Computed values

Crystal	Space group	System	Functional	Remark	Result	measured
ordered Ge₀.₇₅Si₀.₂₅	#115	-	GGA-PBEsol	-	bulk modulus 74 GPa	-
TiCo₂	#194	-	r2SCAN meta-GGA	doubtful: it includes the strain energy of another functional's geometry	formation energy -0.23 eV/atom	-
cubic perovskite SrMnO₃	-	at 4.5 GPa	rVV10	-	density of states within about 0.2 eV of the Fermi level 0.384 states/eV per atom; spin polarisation near the Fermi level 88.90 %; shear modulus (Hill average) 117.5 GPa; Young's modulus (Hill average) 293.0 GPa; elastic constant C11 344.2 GPa; elastic constant C12 117.0 GPa	-
cubic HfO₂	#225	-	r2SCAN meta-GGA	-	volume 10.6 Å³/atom	volume 11.15 Å³/atom (diffraction)
Na₂MgPbO₄	#119	at 3 GPa	HSE03	-	computed smallest direct gap 2.702 eV	-
Li₃VO₄	#31	-	r2SCAN meta-GGA	-	computed smallest direct gap 4.515 eV	optical gap 3.87 eV (single crystal, UV-visible transmission edge)
alpha-rhombohedral B	-	-	r2SCAN meta-GGA	without LO-TO splitting	highest zone-center phonon frequency 1193 cm-1	-
VPt₂Se₆	#164	lattice parameters set to VSn₂Se₆ values	DFT-LDA	-	density of states within about 0.2 eV of the Fermi level 0.354 states/eV per atom; spin polarisation near the Fermi level 81.46 %; largest spin moment on one atom 1.469 μB	-
MgGeN2	R3m	-	DFT-LDA	-	formation energy -0.67 eV/atom	-
ordered ZnSn₀.₅Ge₀.₅N₂	#7	-	PBE+D3	-	hole mass (harmonic mean over directions) 0.306 m_e	-
Ge2Ga2Te5	P-3m1	+1% biaxial strain in the (0001) plane	r2SCAN+rVV10	-	lattice constant a 4.130 Å; lattice constant c 16.61 Å; density 6.245 g/cm³; mean distance to the nearest neighbour 2.826 Å; shortest distance from Te to its first shell of neighbours 2.728 Å; longest distance from Te to its first shell of neighbours 3.080 Å	-
LaMn12Fe	Fm-3c	-	GGA-PBE	-	largest spin moment on one atom 0.000 μB	-
PtNiSi₂	#31	under biaxial strain of -3.6% in the (010) plane	PET-OMAD-S (machine-learned potential)	-	energy relative to the unstrained cell 24.07 meV/atom; mean in-plane stress, positive in tension -8.584 GPa	-
Mg3Ag2Se4	P-43m	-	PBE+D3(BJ)	-	elastic constant C44 2.19 GPa; Poisson's ratio (Hill average) 0.458; longitudinal speed of sound in a polycrystal 3.527 km/s; transverse speed of sound in a polycrystal 0.977 km/s; elastic Debye temperature 112.6 K	-
NbVC₂	#123	-	GGA-PBEsol	-	elastic constant C13 125.5 GPa; elastic constant C33 698.0 GPa; elastic constant C44 181.4 GPa; Poisson's ratio (Hill average) 0.221; longitudinal speed of sound in a polycrystal 9.323 km/s; transverse speed of sound in a polycrystal 5.581 km/s	-
AlSb	F-43m	-	GW (G0W0@PBE)	-	computed band gap 1.72 eV	band gap 1.63 eV (300 K)
TaTiSi₂	#47	-	r2SCAN meta-GGA	-	volume 15.0 Å³/atom	-
ordered GaSe₀.₅S₀.₅	#187	-	PET-MAD-S 1.6+D3(BJ) (machine-learned potential)	-	formation energy -0.76 eV/atom	-
ordered Mg₀.₂₅Cd₀.₂₅Zn₀.₅O	#44	-	PBE+D3	doubtful: the cells may differ in a second way, such as a distortion that only some of them made, so their differences needn't come from the stated change	formation energy -1.68 eV/atom	-
CrTiCN	Cm	+3.6% uniaxial strain along [010], other dimensions held	GGA-PBE	-	mean distance to the nearest neighbour 2.078 Å; shortest distance from C to its first shell of neighbours 2.054 Å; longest distance from C to its first shell of neighbours 2.166 Å	-
ordered PbS₀.₄Se₀.₄Te₀.₂	#119	at 1 GPa	GGA-PBEsol	-	density 7.580 g/cm³; mean distance to the nearest neighbour 2.857 Å; shortest distance from Te to its first shell of neighbours 3.065 Å; longest distance from Te to its first shell of neighbours 3.065 Å; change in volume -21.28 %	-
diamond-cubic Ge	#227	-	GGA-PBEsol	-	density 5.281 g/cm³; mean distance to the nearest neighbour 2.457 Å; lattice constant a 5.674 Å; mean distance from the Ge site to its 4 nearest neighbours 2.457 Å	density 5.35 g/cm³ (diamond, 293 K), a = 5.646 Å (298 K)
Sn₃Ge₂Si	#156	-	GFN1-xTB (tight binding)	-	shear modulus (Hill average) 22.18 GPa; Young's modulus (Hill average) 59.79 GPa; elastic constant C11 99.64 GPa; elastic constant C12 48.38 GPa; elastic constant C13 48.87 GPa; elastic constant C33 98.02 GPa	-
cubic GaSb	-	under uniaxial strain of -0.8% in the [001] direction	PET-OMat-S (machine-learned potential)	-	volume 29.9 Å³/atom	-